First-principles data

With HSE06 hybrid DFT, we obtain for Y5IrZn4 in P4/mmm a near-Fermi-level density of states (DOS, window half-width ≈ 0.2 eV) of 0.600 states/eV per atom. With HSE06 hybrid DFT, we obtain for neutral palladium on the rhodium site (site 2 of 3) in Y6Rh5Pd in Cmmm (supercell size: 36 atoms) a near-Fermi-level density of states (DOS, window half-width ≈ 0.4 eV) of 0.410 states/eV per atom. With DFT-LDA, we obtain for the (010) surface plane of Cd3SSeTe in Cc (7.5 Å thick film) an ionisation energy of 5.75 eV. Calculations on Ba2SrMg in P4/mmm with DFT (PBEsol) (remark: without LO-TO splitting) yield a highest phonon wavenumber at q = 0 (without LO–TO splitting) of 162 cm⁻¹. Calculations on ZnTa2O6 in C2/m with DFT (PBEsol) yield a volume per atom of 12.2 A^3/atom. Experiment gives ZnTa2O6 (Pbcn) a volume of 11.32 Å³/atom (diffraction). Calculations on the (11-20) surface plane of BaSrPtGe in R3m (11.0 Å thick film) with DFT-LDA yield a near-Fermi-level density of states (DOS, window half-width ≈ 0.2 eV) of 0.823 states/eV per atom. With r2SCAN meta-GGA, we obtain for Si substituting for In in Sr3InO in Pm-3m (1 in 7) (remark: doubtful: the average over energy may be far from the value at the Fermi level itself, and can even change the other way) a near-Fermi-level density of states (DOS, window half-width ≈ 0.4 eV) of 0.576 states/eV per atom. With DFT-LDA, we obtain for pyrite-type GeN2 a calculated max. energy gap near EF of 2.465 eV and a calculated energy gap between occupied and unoccupied states of 2.465 eV. Calculations on Zn2Mo3O8 in P63mc with SCAN+rVV10 (remark: doubtful: it includes the strain energy of another functional's geometry) yield a formation energy from the elements of -2.00 eV per atom. With DFT (PBEsol), we obtain for the (100) surface of Ti3GaN in P4/mbm (5.7 Å film) a near-Fermi-level density of states (DOS, window half-width ≈ 0.2 eV) of 1.244 states/eV per atom. Calculations on a tin-for-aluminum substitution (8-fold site) in Pd5Al3 in Pbam (site fraction 1/12) with r2SCAN meta-GGA yield an a-axis lattice constant of 5.410 angstrom, a cell parameter along the b axis of 10.59 angstrom, a c of 4.065 angstrom, an average distance from the dopant site to its 8 nearest neighbors of 2.651 angstrom and a lattice volume change on a per-atom basis of 1.893 %. Calculations on a neutral vacant gold site in Ca3LaAu4 in Im-3m (32-atom supercell, elemental reference states) with DFT (PBEsol) yield a defect formation energy of 1.49 eV. With DFT-LDA, we obtain for the neutral selenium self-interstitial in Pb7S5SeTe in Imm2 (28-atom supercell, elemental reference states) (remark: doubtful: it includes the strain energy of another functional's geometry) a defect formation energy of 0.72 eV. With optB88-vdW, we obtain for the (11-20) surface plane of Ag2Al7 in P-31m (5.1 Å thick film) (remark: doubtful) a near-Fermi-level density of states (DOS, window half-width ≈ 0.2 eV) of 0.301 states/eV per atom. With rVV10, we obtain for a scandium-for-molybdenum substitution (next to 4 S and 2 Se) in Mo3ReS4Se4 in Imm2 (site fraction 1/6) (remark: doubtful: the average over energy may be far from the value at the Fermi level itself, and can even change the other way) a near-Fermi-level density of states (DOS, window half-width ≈ 0.4 eV) of 0.234 states/eV per atom. With HISS, we obtain for PdPt2NiGe2 in P3m1 a near-Fermi-level density of states (DOS, window half-width ≈ 0.4 eV) of 0.245 states/eV per atom.